Sr3InP3 (Pnma): theory against experiment

Volume. In the lab it is 27.47 Å³/atom (diffraction). Calculations give 27.37 Å³/atom with r2SCAN+rVV10, 27.72 Å³/atom with HSE and 27.77 Å³/atom with r²SCAN.

Density. In the lab it is 4.06 g/cm³ (orthorhombic, X-ray density). Calculations give 4.02 g/cm³ with r²SCAN, 4.08 g/cm³ with r2SCAN+rVV10 and 4.03 g/cm³ with HSE.